{"compound": "(OF2)(PF5)", "space_group": "Pm", "method": "HSE06", "theoretical smallest direct band-gap energy Eg,dir [eV]": 6.26}
{"compound": "Sr2AgSc2Ge2VO12", "space_group": "C2/c", "method": "r²SCAN", "theoretical smallest direct band-gap energy Eg,dir [eV]": 2.35}
{"compound": "Sb3AsO6", "space_group": "P2_1, No. 4", "method": "r2SCAN+rVV10", "theoretical smallest direct band-gap energy Eg,dir [eV]": 3.58}
{"compound": "InGeSiP", "space_group": "R3m", "method": "r2SCAN+rVV10", "theoretical smallest direct band-gap energy Eg,dir [eV]": 1.11}
{"compound": "ZnBe2Te3", "space_group": "Cmc2_1, No. 36", "method": "HSE06", "theoretical smallest direct band-gap energy Eg,dir [eV]": 2.98, "volumetric mass density [g cm⁻³]": 5.30, "decomposition energy (negative if stable) [meV per atom]": 14}
{"compound": "Be5PtTe6", "space_group": "P4_2/mmc, No. 131", "method": "HSE06", "theoretical smallest direct band-gap energy Eg,dir [eV]": 1.78}
{"compound": "Cd3Te2S", "space_group": "P3m1, No. 156", "method": "HSE06", "theoretical smallest direct band-gap energy Eg,dir [eV]": 0.99}
{"compound": "MgPtTeO6", "space_group": "P-31c, No. 163", "method": "HSE06", "theoretical smallest direct band-gap energy Eg,dir [eV]": 4.18, "volumetric mass density [g cm⁻³]": 7.23, "decomposition energy (negative if stable) [meV per atom]": -21}
{"compound": "RbNbS2", "space_group": "P63/mmc", "method": "HSE06", "theoretical smallest direct band-gap energy Eg,dir [eV]": 1.58}
{"compound": "alpha-quartz SiO2", "space_group": "P3221", "method": "HSE06", "theoretical smallest direct band-gap energy Eg,dir [eV]": 8.01, "volumetric mass density [g cm⁻³]": 2.55, "decomposition energy (negative if stable) [meV per atom]": 9, "measured": "density 2.65 g/cm³ (α-quartz (low quartz)); SiO2 (P42/mnm): optical gap 8.75 eV (single crystal, 290 K, optical absorption threshold)"}
{"compound": "Na2BaMo2O8", "space_group": "C2/c, No. 15", "method": "HSE06", "theoretical smallest direct band-gap energy Eg,dir [eV]": 6.10, "bandgap calculated with spin–orbit coupling (SOC) [eV]": 6.07}
{"compound": "KTe2O6", "space_group": "R-3m, No. 166", "method": "r²SCAN", "theoretical smallest direct band-gap energy Eg,dir [eV]": 1.15}
{"compound": "La2W3O12", "space_group": "C222, No. 21", "method": "r2SCAN0", "theoretical smallest direct band-gap energy Eg,dir [eV]": 7.00, "volumetric mass density [g cm⁻³]": 4.80, "decomposition energy (negative if stable) [meV per atom]": 151, "measured": "La2W3O12 (C2/c): density 6570 kg/m³"}
{"compound": "Si2Te3", "space_group": "C2/m", "method": "HSE06", "theoretical smallest direct band-gap energy Eg,dir [eV]": 2.53, "volumetric mass density [g cm⁻³]": 3.72, "decomposition energy (negative if stable) [meV per atom]": 25, "measured": "Si2Te3 (P-31c): band gap 2.2 eV; Si2Te3 (hexagonal, P-31c): density 4.5 g/cm³"}
{"compound": "AlTiSbO6", "space_group": "P4_2nm, No. 102", "method": "r2SCAN+U", "theoretical smallest direct band-gap energy Eg,dir [eV]": 2.28}
{"compound": "Be2GeS4", "space_group": "I-42m, No. 121", "method": "r2SCANh", "theoretical smallest direct band-gap energy Eg,dir [eV]": 3.86, "volumetric mass density [g cm⁻³]": 2.96, "decomposition energy (negative if stable) [meV per atom]": 39}
{"compound": "Cs3VTe4", "space_group": "Pnma, No. 62", "method": "HSE06", "theoretical smallest direct band-gap energy Eg,dir [eV]": 1.73, "bandgap calculated with spin–orbit coupling (SOC) [eV]": 1.66}
{"compound": "AgNbO3", "space_group": "R3c, No. 161", "method": "HSE06", "theoretical smallest direct band-gap energy Eg,dir [eV]": 3.77, "bandgap calculated with spin–orbit coupling (SOC) [eV]": 3.62, "volumetric mass density [g cm⁻³]": 6.72, "decomposition energy (negative if stable) [meV per atom]": 42, "measured": "AgNbO3 (Pbcm): band gap 2.8 eV (polycrystal, UV-vis absorption); AgNbO3 (phase not stated): density 6.8 g/cm³ (theoretical (X-ray) density)"}
{"compound": "Cs4Fe3AuAl3H18", "space_group": "R3, No. 146", "method": "HSE06", "theoretical smallest direct band-gap energy Eg,dir [eV]": 2.52, "bandgap calculated with spin–orbit coupling (SOC) [eV]": 2.28}
{"compound": "LiBe3NOF8", "space_group": "R3", "method": "r2SCAN+D3", "theoretical smallest direct band-gap energy Eg,dir [eV]": 3.27}
{"compound": "Cs2MgHg2Te4", "space_group": "I222, No. 23", "method": "HSE06", "theoretical smallest direct band-gap energy Eg,dir [eV]": 2.00, "bandgap calculated with spin–orbit coupling (SOC) [eV]": 1.77}
{"compound": "GaAl3N4", "space_group": "R3m, No. 160", "method": "HSE06", "theoretical smallest direct band-gap energy Eg,dir [eV]": 4.47, "bandgap calculated with spin–orbit coupling (SOC) [eV]": 4.16, "volumetric mass density [g cm⁻³]": 4.03, "decomposition energy (negative if stable) [meV per atom]": 27, "measured": "GaAl3N4 (alloy, P63mc): band gap 5.2 eV (film, doped, 295 K, photoluminescence)"}
{"compound": "AgCu2Sc3Se6", "space_group": "P31m, No. 157", "method": "HSE06", "theoretical smallest direct band-gap energy Eg,dir [eV]": 2.34}
{"compound": "Dy2Al2TeSe5", "space_group": "Amm2, No. 38", "method": "HSE06", "remark": "4f levels left out", "theoretical smallest direct band-gap energy Eg,dir [eV]": 1.07}